DFT results

GLLB-SC gives ordered Sn0.75Ge0.25O (#12) (under 6 GPa) an effective mass of electrons of 0.32 m0.

MACE-MPA-0 (machine-learned potential) gives ordered CuI0.25Cl0.75 (#215) ((111) plane strained biaxially by -2%) a min. optical phonon freq. at Γ (imag. as negative) of 40.09 1/cm.

PBE+SOC predicts that Co4HfNbSi4 (#65) has a near-Fermi-level density of states (DOS, window half-width ≈ 0.2 eV) of 0.506 states/eV per atom.

DFT (LDA) gives TiF (titanium(I) fluoride) (#186) (under 10 GPa) a mean atomic volume of 11.0 Å3/atom.

HSE06@PBE predicts that SeS2 (selenium disulphide) (#5) (under 4 GPa) has a calculated direct band gap of 1.673 eV.

revPBE predicts that MgCdZn4O6 (#156) has a calculated band-gap energy of 0.53 eV.

PBE+D3(BJ) predicts that BiTaS4 (#187) has a calculated density of 6.733 g/cm3, an average nearest-neighbor distance of 2.613 Å, a unit-cell parameter a of 3.459 Å, a unit-cell parameter c of 12.33 Å and an average distance from the Ta site to its 6 nearest neighbors of 2.509 Å.

rSCAN predicts that ordered Hf0.5Ti0.5S0.5Se1.5 (#156) (under 3 GPa) (remark: doubtful) has a near-Fermi-level density of states (DOS, window half-width ≈ 0.2 eV) of 0.131 states/eV per atom.

DFT-PBEsol predicts that ordered Hf0.5Ti0.5O2 (#47) ((001) plane strained biaxially by +1%) has an energy relative to the unstrained structure of 3.875 meV per atom and an avg. in-plane stress (+ = tension) of 5.608 GPa.

DFT-PBEsol gives a 2D form of SnBrI an average nearest-neighbor distance of 3.039 Å, a vertical height h between the lowest and highest atoms of 3.496 Å, a unit-cell parameter a of 4.364 Å and an average distance from the Sn site to its 6 nearest neighbors of 3.069 Å.

vdW-DF predicts that MnPTe3 (C2/m) (-2% biaxial strain in the (001) plane) has a near-Fermi-level density of states (DOS, window half-width ≈ 0.2 eV) of 0.392 states/eV per atom and a largest local spin magnetic moment μ_spin of 2.721 μB.

PBE0@PBE gives NaRhO2 (Fd-3m) a calculated band-gap energy of 3.79 eV. Measurements on NaRhO2 (R-3m) find a band gap of 1.8 eV (298 K, UV-vis diffuse reflectance).

PET-OMat-S (machine-learned potential) predicts that WSiC2 (#156) has a B0 of 220 GPa.

PET-OMat-S (machine-learned potential) predicts that CdCoO2 (#166) has a mean atomic volume of 11.7 Å3/atom.

DFT-PBE predicts that ordered Na0.5Li0.5S (#194) ((0001) plane strained biaxially by +0.75%) has a hole effective mass (harmonic mean over directions) of 0.782 m0, an energy relative to the unstrained structure of 0.325 meV per atom and an avg. in-plane stress (+ = tension) of 0.541 GPa.

EAM (force field) gives WMo2 (#69) ([010] axis strained uniaxially by -1%) an energy relative to the unstrained structure of 1.697 meV per atom and a uniaxial stress (tension positive) of -3.442 GPa.